Formula	Space group	System	Method	Result	observed
Ag2ZrCl6	R-3	-	M08-SO	computed minimum direct energy gap 7.118 eV	-
rhombohedral Lu$_{4}$Sr$_{3}$O$_{9}$	R32, rhombohedral	using the Ba$_{3}$Lu$_{4}$O$_{9}$ cell parameters	HISS+SOC	computed minimum direct energy gap 5.226 eV	-
tetragonal AlB$_{4}$N$_{5}$	I$\bar{4}$m2, tetragonal	-	QSGW	computed minimum direct energy gap 5.927 eV	-
CsIn4I5	I4/m	-	HSE06	computed minimum direct energy gap 2.518 eV; harmonic average of the effective mass of holes over crystal directions 0.651 m_e	-
PbCdSnS3	P3m1	-1.5% biaxial strain in the (0001) plane	HSE06	computed minimum direct energy gap 0.972 eV; E$_{strain}$ 3.391 meV/atom; mean in-plane stress (negative in compression) -1.539 GPa	-
orthorhombic SnCd$_{2}$O$_{4}$	Pbam, orthorhombic	-	HSE06	computed minimum direct energy gap 2.095 eV	-
rhombohedral RbSbTe$_{2}$	R3m, rhombohedral	-	AK13	computed minimum direct energy gap 1.747 eV	-
chalcopyrite CuGaSe2	I-42d	+2.25% biaxial strain in the (110) plane	HSEsol	computed minimum direct energy gap 1.260 eV; E$_{strain}$ 8.806 meV/atom; mean in-plane stress (negative in compression) 2.837 GPa	unstrained CuGaSe2 (chalcopyrite, I-42d): band gap 1.68 eV
rhombohedral Sn$_{3}$NO$_{4}$F$_{3}$	R3, rhombohedral	at a pressure of 2.5 GPa	vdW-DF3-opt2	computed minimum direct energy gap 1.556 eV	-
tetragonal GaFrO$_{2}$	I$\bar{4}$2d, tetragonal	-3.6% biaxial strain parallel to (001), zero out-of-plane strain	HSE06	computed minimum direct energy gap 4.996 eV	-
monoclinic PbSi$_{4}$O$_{9}$	C2, monoclinic	-	HSE06	computed minimum direct energy gap 4.958 eV	-
rhombohedral GaAl$_{3}$As$_{3}$Bi	R3m, rhombohedral	-	r2SCAN-L	computed minimum direct energy gap 0.495 eV	-
CsK$_2$RbAu$_2$P$_2$	Pm	+2% biaxial strain parallel to (001)	HSE06	computed minimum direct energy gap 1.522 eV; E$_{strain}$ 1.339 meV/atom; mean in-plane stress (negative in compression) 0.329 GPa	-
hexagonal SbSeBr	P6$_{3}$mc, hexagonal	-	SCAN+rVV10	computed minimum direct energy gap 1.083 eV	-
Li2TlPO4	I-42m	-1% uniaxial strain along [100]	DSH	computed minimum direct energy gap 5.743 eV	-
MgPbF6	R-3	-	DD-r2SCANH	computed minimum direct energy gap 8.671 eV	-
orthorhombic ordered In$_{0.5}$Ga$_{0.25}$Al$_{0.25}$P	Pmm2, orthorhombic	using the In$_{2}$GaAlAs$_{4}$ cell parameters	ωB97X	computed minimum direct energy gap 5.606 eV	-
monoclinic Sr$_{6}$S$_{5}$Se	C2/m, monoclinic	+2.25% biaxial strain parallel to (001), zero out-of-plane strain	HSE06	computed minimum direct energy gap 3.842 eV; mean in-plane stress (negative in compression) 2.411 GPa	-
rhombohedral YOI	R$\bar{3}$m, rhombohedral	-	PBEsol+D3(BJ)	computed minimum direct energy gap 2.268 eV	-
Cs2CdSnCl6	Fm-3m	-	r2SCANh	computed minimum direct energy gap 3.470 eV	-
monoclinic WTa$_{2}$O$_{8}$	Cm, monoclinic	+1.5% biaxial strain parallel to (001)	HSE06	computed minimum direct energy gap 3.349 eV; E$_{strain}$ 10.23 meV/atom; mean in-plane stress (negative in compression) 7.844 GPa	-
rhombohedral SnLa$_{2}$MgO$_{6}$	R$\bar{3}$, rhombohedral	-	HSE06	computed minimum direct energy gap 6.165 eV	-
rhombohedral SnSc$_{2}$PbO$_{6}$	R3, rhombohedral	-	HSE06	computed minimum direct energy gap 3.603 eV; harmonic average of the effective mass of holes over crystal directions 2.255 m_e; Voigt–Reuss–Hill shear modulus 64.33 GPa; aggregate Young's modulus Y (VRH) 169.1 GPa; c$_{11}$ 270.4 GPa; c$_{12}$ 131.1 GPa	-
triclinic ordered LiSnBr$_{0.5}$Cl$_{2.5}$	P1, triclinic	-	HSEsol	computed minimum direct energy gap 4.310 eV; harmonic average of the effective mass of holes over crystal directions 2.429 m_e; Voigt–Reuss–Hill shear modulus 6.68 GPa; aggregate Young's modulus Y (VRH) 17.32 GPa; Poisson's ratio from the Hill-averaged bulk and shear moduli 0.295; longitudinal acoustic velocity (polycrystalline average) 2.615 km/s	-
trigonal ordered Sn$_{0.6}$Ge$_{0.4}$S$_{2}$	P$\bar{3}$m1, trigonal	-	DSH	computed minimum direct energy gap 2.179 eV	-
tetragonal Al$_{2}$GaN$_{3}$	I4/mmm, tetragonal	-	LDA	computed minimum direct energy gap 3.376 eV	Al2GaN3 (alloy, P63mc): band gap 4.87 eV (film, optical transmittance and reflectance)
rocksalt MgO	-	+1% strain applied along the [111] axis	HLE17	computed minimum direct energy gap 5.538 eV	unstrained MgO (Fm-3m): band gap 7.77 eV
orthorhombic Ca$_{3}$SiO	Imma, orthorhombic	+2% biaxial strain parallel to (001), zero out-of-plane strain	SCAN0	computed minimum direct energy gap 1.325 eV	unstrained Ca3SiO (Imma): band gap 0.87 eV (powder, diffuse reflectance)
alpha-GeSe	Pnma	-1% biaxial strain in the (001) plane	DD-r2SCANH	computed minimum direct energy gap 1.410 eV	unstrained GeSe (orthorhombic layered, Pnma): smallest direct gap 1.21 eV (300 K, photoreflectance)
Zn2SnSiO6	R3	+2.4% biaxial strain in the (11-20) plane	PBEsol	computed minimum direct energy gap 1.723 eV	-
rhombohedral ordered ZnSi$_{0.5}$Ge$_{0.5}$Se$_{3}$	R3, rhombohedral	-1.5% strain applied along the [0001] axis	DD-r2SCANH	computed minimum direct energy gap 1.216 eV	-
monoclinic In$_{2}$Te$_{5}$	C2/m, monoclinic	+2.25% [010] uniaxial strain, lateral dimensions fixed	r2SCAN+D4	computed minimum direct energy gap 1.255 eV	-